r2SCAN predicts that LuMn₃BeSi [P6̄m2] has a crystallographic density D_x of 6.99 g/cm3, a cohesive energy of 4.03 eV atom⁻¹ and a total density of states (TDOS) at E_F of 0.438 per eV per atom. r²SCAN+rVV10 predicts that NbSe2I2 [C2/m] has a crystallographic density D_x of 5.53 g/cm3 and a cohesive energy of 3.69 eV atom⁻¹. r²SCAN+rVV10, from the optical spectrum predicts that MgBiSb₂ [P4/mmm] has a Drude plasma frequency of 9.18 eV. isotropic Eliashberg theory in PBEsol gives L12 CuAu₃ a T_c (isotropic Migdal–Eliashberg) of 0.0 K. r2SCAN predicts that Ruddlesden–Popper Na₂La₂Ti₃O₁₀ has a high-frequency dielectric constant of 4.64, a lowest optical phonon frequency of 51 cm-1, a top of the phonon spectrum at Γ with the LO–TO correction applied of 923 cm-1 and a reciprocal effective permittivity for polarons (1/ε∞ − 1/ε0) of 0.207. r²SCAN+rVV10 with independent particles and G0W0's gap, at long wavelengths predicts that ordered Cs₀.₅Li₀.₅BeCl₃ [P1] (gap: G0W0, wavelength: 157, thickness: 500) has a static refractive index in the independent-particle approximation of 1.60 and an IPA birefringence Δn(0) in the static limit of 0.006. r2SCAN predicts that Zr₂PCl₂ [R3̄m] has a current spin polarisation (positive for majority spin) of 0.0 %, a smallest unscreened plasma frequency for any polarisation direction of 0.16 eV, a maximum plasma frequency over all directions of 2.14 eV, an electron mean free path–resistivity product λρ_0 of 37.8 10⁻¹⁶ Ω m², a ρλ along the best axis of 25.3 10⁻¹⁶ Ω m² and a root mean square Fermi velocity of 2.32 10⁵ m/s. r2SCAN predicts that RbInMo2O8 [P-3] has an average volume per atom of 19 A^3/atom. Experiment gives RbInMo2O8 (P-3m1) a volume of 18.62 Å³/atom (diffraction). linear response in PBEsol gives ZrTe4 [P4/mcc] an electron-phonon coupling constant λ of 0.33. HSE06 gives ordered Mg₀.₅Zn₀.₅O [I4₁/amd] an average volume per atom of 10 A^3/atom. r2SCAN gives Be₂SiSe₄ [I4̄] a crystallographic density D_x of 4.28 g/cm3, an E_hull (compound itself excluded from the hull) of 56 meV/atom and a cohesive energy of 3.90 eV atom⁻¹. r2SCAN gives LiLuPd2 [P4/mmm] a crystallographic density D_x of 9.80 g/cm3, a cohesive energy of 4.26 eV atom⁻¹ and a total density of states (TDOS) at E_F of 0.225 per eV per atom. r2SCAN predicts that Ca₅MgW₂O₁₂ [R3] has an average volume per atom of 13 A^3/atom. r2SCAN gives SrPdTl₂ [Cmcm] a crystallographic density D_x of 9.69 g/cm3, an E_hull (compound itself excluded from the hull) of -26 meV/atom, a cohesive energy of 3.01 eV atom⁻¹ and a total density of states (TDOS) at E_F of 0.52 per eV per atom. HSE06 gives LiSrN [P4₂/mmc] a calculated direct gap E_g^dir of 1.76 eV. r2SCAN gives RbAlTiO4 [Pna21] a net magnetic moment μ of 0.0 Bohr magnetons per atom.